Simulation summary

Compound; Space group; System; experimental value; Functional; Remark; Ionization potential [eV]
zinc-blende InP; -; (110) facet, 12.6 Å film; ionisation energy 5.69 eV ((110) face, photoelectric threshold); DFT (r2SCAN); -; 5.42
Cs2HfS3; P2_1/m; (010) facet, 7.7 Å film; -; DFT (PBE); -; 4.29
SnPtSe4; C2/m; sheet, 1 layer; -; r2SCAN+SOC; -; 5.75
ordered Ge0.5Si0.5O2; C222_1; (110) facet, 15.2 Å film; -; vdW-DF-cx; -; 8.35
Hg2SeTe; P3m1; (11-20) surface, 6.6 Å film; -; DFT (LDA); -; 5.48
ordered CdSe0.5Te0.5; Pmn2_1; (100) facet, 6.7 Å film; -; PBE0@PBE; -; 6.49
ilmenite-type LiTaO3; -; (0001) facet, 19.3 Å film; -; DFT (PBEsol); -; 6.78
ZrSe2; P21/c; (100) surface, 19.2 Å film; ZrSe2 (P-3m1): ionisation energy 6.12 eV (single crystal, (001) face, photoemission); DFT (r2SCAN); -; 5.81
BP; R-3m; (11-20) facet, 6.4 Å film; -; DFT (PBEsol); -; 5.26
Ga6TeSe5; -; sheet; -; DFT (r2SCAN); doubtful; 5.81
wurtzite ZnSe; P63mc; (10-10) surface, 10.3 Å film; ZnSe (F-43m): ionisation energy 6.76 eV; DFT (PBEsol); -; 5.66
BiSbSTe2; R3m; sheet, 1 layer; -; PBE+D3(BJ); doubtful; 5.15